Simulation summary

Within LDA, Co4 In1 Tl1 (#187) (at 6 GPa) is found to have a DOS within ~0.2 eV of E_F of 1.756 states/eV per atom, a spin polarisation of the electronic states near the Fermi level of -65.84 % and a highest spin magnetic moment among all atomic sites of 1.239 μB. Ca1 Hf2 Mg1 P4 (#123) (sheared by +2.25% between the [110] and [001] axes) was studied in GGA-PBE (remark: doubtful), where its DOS within ~0.2 eV of E_F equals 0.236 states/eV per atom. Within GGA-PBE, Ge1 Li1 Mg2 (#216) (remark: doubtful) is found to have a DOS within ~0.2 eV of E_F of 0.399 states/eV per atom and an average electron speed at the Fermi level of 7.860 10⁵ m/s. Within GGA-PBEsol, orthorhombic GeNi is found to have a DOS within ~0.2 eV of E_F of 0.271 states/eV per atom and a melting point of 1095 K. In experiments on it, the melting point is 860 °C. Ni2MnIn (Fm-3m) was studied in GGA-PBE, where its DOS within ~0.2 eV of E_F equals 0.691 states/eV per atom, its average electron speed at the Fermi level equals 4.657 10⁵ m/s, its spin polarisation of the electronic states near the Fermi level equals -34.56 % and its highest spin magnetic moment among all atomic sites equals 3.577 μB. Measurements on Ni2MnIn (Fm-3m) find an ordered moment of 3.7 μB (for Mn, 15 K, XMCD). Within WC, half-Heusler IrMnSb ((111) plane strained biaxially by +0.75%) is found to have a DOS within ~0.2 eV of E_F of 0.434 states/eV per atom, an average electron speed at the Fermi level of 4.249 10⁵ m/s, a spin polarisation of the electronic states near the Fermi level of 68.06 % and a highest spin magnetic moment among all atomic sites of 3.154 μB. Cu3 Mo1 Ti2 (#156) was studied in GGA-PBE, where its DOS within ~0.2 eV of E_F equals 0.955 states/eV per atom. Within GGA-PBEsol, CoFe (R-3m) is found to have a DOS within ~0.2 eV of E_F of 1.419 states/eV per atom, an average electron speed at the Fermi level of 2.685 10⁵ m/s, a spin polarisation of the electronic states near the Fermi level of -11.77 %, a highest spin magnetic moment among all atomic sites of 2.161 μB and a total energy with respect to the C2/m structure of 68.13 meV per atom. Measurements on CoFe (Pm-3m) find an ordered moment of 2.9 μB (for Fe).